hexagonal Cs₃Ag (#193), spin-orbit: if heavy
functional: isotropic Eliashberg theory in r2SCAN
superconducting critical temperature Tc (isotropic Migdal–Eliashberg, r2SCAN, with any spin–orbit coupling correction): 0.0 K

orthorhombic Cs₂MnO₄ (#62)
functional: r2SCAN+U
density: 4.32 g cm⁻³
signed distance to the hull of all other phases (positive above): -48 meV per atom

trigonal Li₃BC₂ (#164)
functional: r2SCAN meta-GGA
bandwidth of hyperbolic dispersion: 0.94 eV
chroma √(a*² + b*²): 32
L*: 80
a* value: -11
b* (yellowness/blueness): 30
minimum plasma frequency over polarization directions: 2.17 eV

rutile SnO₂ (#136), temperature: 300
functional: Boltzmann equation in r2SCAN
direction-averaged lattice contribution to the thermal conductivity at room temperature from Boltzmann transport theory at the r2SCAN level: 46.14 W m-1 K-1
smallest principal value of the lattice thermal conductivity tensor at room temperature calculated with the r²SCAN functional: 39.3 W m-1 K-1
κph anisotropy ratio (max/min, 300 K, r2SCAN-BTE): 1.53
r2SCAN BTE mode-averaged phonon linewidth normalized by frequency at room temperature: 0.67 %
wave-like tunneling fraction of the lattice thermal conductivity at room temperature from the Boltzmann transport equation with r2SCAN: 0.33 %
experimental value: thermal conductivity 30.4 W/(m K) (328 K)

orthorhombic Ca₄SbBr₅ (#65), carriers: holes
functional: a model fitted to full electron-phonon transport (PBEsol, on bands fitted to HSE06's, with spin-orbit coupling)
optimal orientation-averaged p-type S²σ from a model fitted to full e-ph matrix elements: 2.6 μW/(cm K²)

monoclinic Ti(SeO₃)₂ (#14)
functional: DD-r2SCANH with spin-orbit coupling
calculated bandgap: 4.70 eV

GeSi2As3 (P63/mcm)
functional: r2SCAN+rVV10
calculated smallest direct gap: 0.74 eV

triclinic CH₂O₂F₂·HF (#2)
functional: r2SCAN0
calculated smallest direct gap: 10.81 eV
density: 1.97 g cm⁻³
signed distance to the hull of all other phases (positive above): 63 meV per atom

tetragonal In₂PS (#123), spin-orbit: if heavy
functional: phonons alone in r2SCAN, at 300 K
phonon-limited electrical resistivity at room temperature: 13.66 μΩ·cm
electron MFP at room temperature (r²SCAN, incl. SOC correction if any): 12.3 nm

rhombohedral MgNiO₂ (#166), temperature: 300
functional: r2SCAN+U
Γ_4ph/Γ_total of heat-carrying phonons at room temperature (r2SCAN+U, BTE): 6.1 %
phonon mean free path at 50% cumulative lattice thermal conductivity at room temperature (BTE, r2SCAN+U): 43.9 nm
Δκ_lat/κ_lat on full isotopic enrichment of every element (r2SCAN+U, 300 K): 6.1 %

Pb2CrOsO6 (R-3)
functional: r2SCAN+U
magnetic moment: 0.00 Bohr magnetons per atom

BiHfTi2O8 (P-42m), gap: G0W0
functional: the Bethe-Salpeter equation (on r2SCAN's bands, from G0W0's gap)
calculated E_opt (lowest bright exciton, QP gap from G0W0): 1.17 eV

open-framework Si (Si24) (Cmcm)
functional: Boltzmann equation in r2SCAN
wave-like tunneling fraction of the lattice thermal conductivity at room temperature from the Boltzmann transport equation with r2SCAN: 0.22 %
κph anisotropy ratio (max/min, 300 K, r2SCAN-BTE): 2.58
lowest directional κL at room temperature (r2SCAN, phonon BTE): 35.68 W m-1 K-1
r2SCAN BTE mode-averaged phonon linewidth normalized by frequency at room temperature: 0.33 %
mean phonon thermal conductivity at room temperature calculated with the r2SCAN functional: 64.36 W m-1 K-1
experimental value: Si (diamond, Fd-3m): thermal conductivity 148 W/(m K)

Bi8Se (P-3m1)
functional: r2SCAN+rVV10
volume: 32.8 Å^3/atom

orthorhombic Ge₄MoReN₈ (#51)
functional: r2SCAN meta-GGA
enthalpy of formation: -0.20 eV/atom

rhombohedral CaGa₂As₂ (#166)
functional: r2SCAN+rVV10
G: 45 GPa
Young's modulus E: 109 GPa

(011̄5) rhombohedral Sc₄SiBiTe₂ surface (#166)
functional: r2SCAN meta-GGA
E_surf: 0.71 J/m^2

trigonal InZrS₃ (#164)
functional: HSE06 hybrid DFT
calculated smallest direct gap: 2.06 eV

tetragonal BaAcH₄ (#123)
functional: r2SCAN meta-GGA
remark: the magnetic order is undecided
largest local moment: 0.02 Bohr magnetons
saturation magnetisation μ_0M_s: 0.03 T
magnitude of the spin polarisation P at the Fermi energy: 11 %

3R-CuInO₂, temperature: 300, grain: 50
functional: r2SCAN+U
largest eigenvalue of κ_lat (r2SCAN+U, phonon BTE, T = 300 K): 38.28 W m-1 K-1
directionally averaged isotopically pure lattice thermal conductivity κ_lat at room temperature from the Boltzmann transport equation with r²SCAN+U: 31.18 W m-1 K-1
Γ_4ph/Γ_total of heat-carrying phonons at room temperature (r2SCAN+U, BTE): 12.0 %
phonon mean free path at 50% cumulative lattice thermal conductivity at room temperature (BTE, r2SCAN+U): 174.8 nm
lattice thermal conductivity along the a axis at room temperature from the Boltzmann transport equation with r2SCAN+U: 26.51 W m-1 K-1
r2SCAN+U phonon thermal conductivity in the b direction at room temperature from the Boltzmann transport equation: 26.51 W m-1 K-1

cubic YPtSb (#216)
functional: r2SCAN meta-GGA
volume: 23.8 Å^3/atom
experimental value: volume 23.05 Å³/atom (diffraction)

monoclinic BiRuO₄ (#14)
functional: r2SCAN+U
enthalpy of formation: -1.13 eV/atom

tetragonal BaCu₂O₂ (#141), temperature: 900, bands: hse06, carriers: electrons, doping: 19
functional: r2SCAN's bands fitted to HSE06's (with spin-orbit coupling)
Eg used (HSE06+SOC): 2.70 eV

Al2O3 (Cmc21), temperature: 300, grain: 20
functional: Boltzmann equation in PET-MAD, on a structure that the potential relaxed and DFT didn't
coherence fraction κC/κL at room temperature (MLIP, BTE): 1.21 %
MLIP-BTE ratio of four-phonon to total scattering for heat-conducting modes at room temperature: 13.5 %
cutoff MFP giving half of the total lattice thermal conductivity at room temperature by the BTE with a machine-learned force field: 52.2 nm
lattice thermal conductivity κa at room temperature (Boltzmann transport, ML potential): 20.21 W m-1 K-1
b-axis lattice thermal conductivity at room temperature (machine-learned interatomic potential, phonon BTE): 28.53 W m-1 K-1
c-axis κ_lat at room temperature from Boltzmann transport with a machine-learned force field: 27.54 W m-1 K-1
experimental value: Al2O3 (corundum, R-3c): thermal conductivity 0.3 W/(cm K) (in the basal plane, 298 K); Al2O3 (phase not stated): thermal conductivity 0.35 W/(cm K), or 35 W/(m K) (along c, 298 K)

rhombohedral Li₂YScCO₂ (#160)
functional: r2SCAN meta-GGA
static relative permittivity: 47.2

orthorhombic BaBi₄Ti₂Sn₂O₁₅ (#36)
functional: r2SCAN meta-GGA
magnetic moment: 0.00 Bohr magnetons per atom

tetragonal LiAl₃H (#129)
functional: r2SCAN meta-GGA
density: 2.18 g cm⁻³
signed distance to the hull of all other phases (positive above): 109 meV per atom
electronic density of states at the Fermi level N(EF): 0.24 per eV per atom

cubic CaLaAlSiO₆ (#216)
functional: r2SCAN meta-GGA
mass of H₂O taken up from ice in the first step relative to the material's initial mass: 2.7 %

(111) L12 ZrPt₃ surface
functional: r2SCAN+rVV10
WF: 5.12 eV

cubic RbAu (#225)
functional: r2SCAN+rVV10
density: 5.85 g cm⁻³
signed distance to the hull of all other phases (positive above): 111 meV per atom
E_coh: 2.47 eV/atom
experimental value: RbAu (CsCl type, Pm-3m): density 6.78 g/cm³

orthorhombic La₃YSb₄Te₄ (#25)
functional: r2SCAN+rVV10
principal component of the electric field gradient at the antimony nucleus: -46.86 10²¹ V/m²
EFG asymmetry parameter η at Sb: 0.00
highest nuclear quadrupole resonance frequency of ¹²¹Sb: 184.6 MHz

WReB4 (Pmmn)
functional: r2SCAN meta-GGA
magnetic moment: 0.00 Bohr magnetons per atom